Calculated properties

Task: estimate the DFT-HSE06 result for orthorhombic SiSeS (I212121).
Answer: theoretical bandgap 3.46 eV

Task: estimate the DD-r2SCANH with spin-orbit coupling result for scheelite-type zirconium(IV) silicate.
Answer: theoretical bandgap 7.01 eV
As measured, ZrSiO4 (I41/amd) has a band gap of 7.1 eV (estimate from synchrotron-excited luminescence spectra).

Task: estimate the DFT-HSE06 result for monoclinic sodium lutetium bromide (Na3LuBr6) (P21/c).
Answer: theoretical bandgap 5.55 eV

Task: estimate the r2SCAN+rVV10 result for CeZr2Sb (Cmcm).
Answer: theoretical bandgap 0.00 eV

Task: estimate the an optimally tuned hybrid with spin-orbit coupling result for orthorhombic KVO2(TeO3) (Pna21).
Answer: theoretical bandgap 4.33 eV

Task: estimate the DD-r2SCANH result for orthorhombic boron fluoride oxide (BOF) (Pmn21).
Answer: theoretical bandgap 14.50 eV

Q: What does DFT-r2SCAN give for hexagonal niobium molybdenum boride (Nb2MoB6) (P6/mmm)?
A: The theoretical bandgap is 0.00 eV.

Task: estimate the DFT-PBEsol result for orthorhombic Tm2Ni4InAl intermetallic (Pmm2) (remark: 4f levels left out).
Answer: theoretical bandgap 0.00 eV

Q: What does DFT-r2SCAN give for tetragonal Li4AsCl (I41/a)?
A: The theoretical bandgap is 2.43 eV.

Q: What does DFT-r2SCAN give for monoclinic strontium aluminum hydride (Sr2Al12H) (Pm) (spin-restricted)?
A: The theoretical bandgap is 0.00 eV.

Q: What does DFT-HSE06 give for monoclinic AsTeI (P21/m)?
A: The theoretical bandgap is 1.32 eV.

Task: estimate the DFT-r2SCAN result for cubic BaAuGa intermetallic (P213).
Answer: theoretical bandgap 0.00 eV

Q: What does DFT-r2SCAN give for tetragonal EuZnAsF (P4/nmm)?
A: The theoretical bandgap is 0.25 eV.

Task: estimate the DFT-HSE06 result for orthorhombic thallium copper thorium selenide (TlCuThSe3) (Cmcm).
Answer: theoretical bandgap 2.26 eV

Task: estimate the r2SCAN+rVV10 result for monoclinic thorium tin fluoride (ThSnF6) (P21).
Answer: theoretical bandgap 4.82 eV

Task: estimate the DFT-r2SCAN result for hexagonal Y3Ni2PdIn3 intermetallic (P-62m).
Answer: theoretical bandgap 0.00 eV